DFT results

* monoclinic CsAlAs2O7 [#14]: r2SCAN+rVV10 total magnetic moment per atom 0.00 μB per atom
* orthorhombic KMoSbO6 [#46]: DFT-r2SCAN total magnetic moment per atom 0.00 μB per atom
* rhombohedral BaMg4Hg5 [#166]: r2SCAN+rVV10 density ρ 8.54 g/cm3, decomposition energy ΔE_d (compound minus competing phases) 14 meV atom⁻¹, cohesive energy 1.66 eV/atom, density of states at the Fermi level 0.43 per eV per atom
* cubic MgAl2 [#227]: isotropic Eliashberg theory in PBEsol superconducting critical temperature T_c from the isotropic Eliashberg equations 1.0 K
* cubic TlInBr2 [#225]: DFT-HSE06 calculated smallest valence-to-conduction band separation at the same k-point 1.89 eV
* trigonal MgAlAsTe [#156]: DFT-HSE06 calculated smallest valence-to-conduction band separation at the same k-point 1.34 eV
* hexagonal ScPt2Al [#194]: r2SCAN, for the best-conducting or the mean polarisation (remark: above a zero of ε1 at 2.22 eV that is too damped to count) energy of the first plasmon for the polarisation of highest conductivity or averaged over polarisations 12.83 eV
* tetragonal V2O5 (divanadium pentoxide) [#129]: a learned potential, harmonic, on a structure that the potential relaxed and DFT didn't lowest zone-center optical phonon frequency (MLIP, imaginary shown as negative) -74 cm^-1, highest Γ-point phonon frequency without LO-TO splitting (machine-learning potential) 1018 cm^-1, lowest phonon frequency at cell-doubling wavevectors from a machine-learning potential (negative if imaginary) -153 cm^-1, MLIP minimum phonon frequency ω_min (negative if imaginary, otherwise 0) -153 cm^-1, phonon ω_max (MLIP) 1052 cm^-1; vs experiment: V2O5 (Pmmn): highest zone-centre phonon = 992 cm⁻¹ (Raman spectroscopy)
* tetragonal Cs3Cd2I2Br5 [#139]: HSE06, on the structure from r2SCAN+rVV10 electronic contribution to the relative permittivity at the HSE06 level 3.48
* tetragonal TcAl2 [#139]: DFT-r2SCAN density ρ 5.87 g/cm3, decomposition energy ΔE_d (compound minus competing phases) 68 meV atom⁻¹, cohesive energy 4.93 eV/atom, density of states at the Fermi level 0.66 per eV per atom
* Ru2ZnB [Amm2]: DFT-r2SCAN atomic volume 11.7 A^3/atom
* cubic Ca4MgRh3H12 [#229]: DFT-r2SCAN density ρ 4.16 g/cm3, cohesive energy 3.28 eV/atom, density of states at the Fermi level 0.158 per eV per atom
* ScZrS2 [P63/mmc]: DFT-r2SCAN density ρ 4.65 g/cm3, decomposition energy ΔE_d (compound minus competing phases) 72 meV atom⁻¹, density of states at the Fermi level 0.53 per eV per atom
* hexagonal SrAgSb [#194]: r2SCAN+rVV10 atomic volume 28.0 A^3/atom; vs experiment: volume = 27.93 Å³/atom (diffraction)
* hexagonal NaCoO2 (sodium cobalt oxide) [#194], temperature: 300: Boltzmann equation in PET-OMat, on a structure that the potential relaxed and DFT didn't MLIP-BTE ⟨κ_lat⟩ at 300 K 25.28 W m-1 K-1, largest principal value of the lattice thermal conductivity tensor at 300 K (machine learning interatomic potential, phonon BTE) 33.73 W m-1 K-1, smallest principal value of the MLIP-based BTE lattice thermal conductivity tensor at 300 K 8.37 W m-1 K-1, ratio of maximum to minimum directional lattice thermal conductivity at 300 K from the Boltzmann transport equation with a machine learning interatomic potential 4.03, direction-averaged LTC in the isotopically pure limit at 300 K (MLP-based phonon BTE) 25.30 W m-1 K-1, mode-averaged relative phonon linewidth ⟨Γ/ω⟩ (MLFF + BTE, 300 K) 1.1 %; vs experiment: NaCoO2 (R-3m): thermal conductivity = 37 W/(m K) (in the basal plane, 300 K)
* orthorhombic CaSn [#63]: r2SCAN, from the optical spectrum Drude plasma frequency 2.91 eV